Computed values

At the VASP (PBEsol with hybrid band edges) level, gallium-doped GeO2 with a dopant concentration of 10^16 cm⁻³, annealed at 900 °C after growth at 900 °C, an anion share of 1 and a hydrogen partial pressure of 10^0 bar (remark: hydrogen from H2 or its compound with the anion, whichever gives it the lower chemical potential) shows an EA − EV of 0.178 eV.
At the r2SCAN level, LaPt3Zn2 (space group P6/mmm) shows a heat of formation of -0.9 eV per atom.
According to HSE06, spinel MgY2Te4 has a calculated smallest valence-to-conduction band separation at the same k-point of 1.32 eV.
According to r2SCAN, ZrCu3As2 (space group P-3m1) has a mass density of 7.88 g/cc, an E_coh of 4.15 eV per atom and a density of states at the Fermi level of 0.424 per eV per atom.
According to r2SCAN solubilities by mass action, with pair-diffusion equations, 60 nm As-doped Ge (8×10¹⁹ cm⁻³) on Ga-doped Ge (1×10¹⁷ cm⁻³), annealed at 800 °C for 0.028 s has an activated dopant concentration at the surface of 3.18 10¹⁹ cm⁻³.
According to r2SCAN, Ir3AcB2 (10-11) (space group P6/mmm) has a surface formation energy of 1.2 J/m2.
At the r2SCAN+rVV10 level, Zn3Cs2O4 (110) (space group C2/c) shows an ionization potential of 2.8 eV.
According to VASP (PBEsol), ZnTe, doped with 10^17 cm⁻³ P, grown at 700 °C with anion share 0.3 has a log₁₀(p/cm⁻³) of 17.69 and a supersaturation (μ − μ_sat) of -0.944 eV.
At the r2SCAN+rVV10 level, PbCu2SiS4 (space group P3121) shows a magnetization M of 0.0 μ_B/atom.
At the PBEsol level, Li2MoO4 (lithium molybdate) (space group P21/c) shows a magnetization M of 0.0 μ_B/atom.
At the r2SCAN level, Pd2BaSi (space group Cmcm) shows a mass density of 7.21 g/cc, an E_compound − E_competing phases of 22 meV/atom, an E_coh of 4.46 eV per atom and a density of states at the Fermi level of 0.41 per eV per atom.
According to r2SCAN, InZrPt2 (110) (space group Fm-3m) has an E_vac − EF of 4.2 eV.
At the r2SCAN+D4 level, YBiO2Cl2 (space group P4/nmm) shows a minimum splitting between the top two valence bands near the VBM of 0.00 eV, a mh* along the lightest direction of 0.72 mₑ and a vertical energy spacing from the valence band edge to the next band below of 0.11 eV.
At the r2SCAN+rVV10 level, Rh3Si2Te4 (space group Pbca) shows a magnetization M of 0.0 μ_B/atom.
At the r2SCAN level, Sr3P6O6N8 (space group P-3) shows a mass density of 3.90 g/cc, an E_compound − E_competing phases of -30 meV/atom and an E_coh of 5.31 eV per atom.
According to r2SCAN, PbBi2O6 (space group P-31m) has a magnetization M of 0.0 μ_B/atom.
According to PET-MAD, by classical dynamics, LaNa3H2O2 (space group R-3m) (element: Na, temperature: 600, vacancies: 2) (remark: an upper limit) has a base-10 logarithm of the sodium tracer diffusivity D* (or its upper bound) at 600 K and 2% vacancies on the Na sublattice, by MD using a universal MLIP of -6.78 cm²/s and a log₁₀ of the MD-simulated 600 K Na ionic conductivity σ (Na vacancy fraction 2%, universal MLIP, may be an upper limit) of -1.95 S/cm.
At the r2SCAN level, In2Ti4N5 (space group P-3m1) shows a mean atomic volume of 12 Å³ per atom.
According to VASP (PBEsol with hybrid band edges), Si–35% Ge alloy with aluminum doping of 10^16.7 cm⁻³, grown at 600 °C under a hydrogen partial pressure of 10^−1 bar and post-annealed at 300 °C (remark: in holes, at the solubility limit) has a log10 of the doping limit per cubic centimeter of 18.70.
At the PBEsol level, PbThLaSb (space group Cmm2) shows a heat of formation of -0.8 eV per atom.
According to our DFT code (LDA, rigid bands), H|Si3|Br at −1.5% strain with 5×10¹² electrons per cm² has an energy-gap Stark shift of -56 meV.
At the PBEsol level, MgTc3Co3P4 (space group P-6m2) shows a mass density of 7.49 g/cc and a density of states at the Fermi level of 0.52 per eV per atom.
At the r2SCAN level, CaCrO4 (calcium chromate) (space group I41/a) shows a mean atomic volume of 12 Å³ per atom. Experiment gives CaCrO4 (I41/amd) a volume of 13.89 Å³/atom (diffraction).
According to HSE06, IrNa3Cl6 (space group P-31c) has a calculated smallest valence-to-conduction band separation at the same k-point of 3.79 eV.